According to RPBE, ordered Hf0.5Zr0.5C (P4/mmm, #123) (m/n superlattice, m = 1, n = 1) has a volume of 13.0 Å³ per atom.
At the r2SCAN meta-GGA level, TiNbN (P3m1) shows a volume of 13.0 Å³ per atom.
When ZnO (P63mc) is measured, the volume is 11.90 Å³/atom (293 K, diffraction). At the RPBE level, ZnO (F-43m) shows a volume of 12.8 Å³ per atom.
Experiment gives AlN (P63mc) a volume of 10.43 Å³/atom (diffraction). According to DFT (PBE), w-AlN has a volume of 10.6 Å³ per atom.
In experiments on Cu (Fm-3m), the volume is 11.50 Å³/atom (diffraction). At the r2SCAN+rVV10 level, Cu (Fm-3m) shows a volume of 11.4 Å³ per atom.
In the lab, unstrained BP (F-43m) shows a volume of 11.68 Å³/atom (diffraction). According to GFN1-xTB (tight binding), zinc-blende BP (F-43m) (+1.5% uniaxial strain along [111]) has a volume of 12.1 Å³ per atom.
According to r2SCAN meta-GGA, Li3Cu (Pm-3m, #221) has a volume of 15.1 Å³ per atom.
Experimentally, unstrained Mg3NF3 (Pm-3m) has a volume of 10.71 Å³/atom (diffraction). At the PET-OMAD-S (machine-learned potential) level, Mg3NF3 (Pm-3m) (+1.2% biaxial strain in the (111) plane) shows a volume of 10.9 Å³ per atom.
At the rSCAN level, NiAl2 (P-3m1, #164) shows a volume of 13.5 Å³ per atom.
According to DFT-LDA, NaCl-type SrTe (+1.2% equibiaxial strain in (111)) has a volume of 35.2 Å³ per atom.
Experiment gives LaB6 (Pm-3m) at ambient pressure a volume of 10.26 Å³/atom (diffraction). At the DFT (PBEsol) level, LaB6 (Pm-3m, #221) (under 2.5 GPa) shows a volume of 9.9 Å³ per atom.
According to DFT-LDA, LiMgAs (F-43m) has a volume of 18.8 Å³ per atom.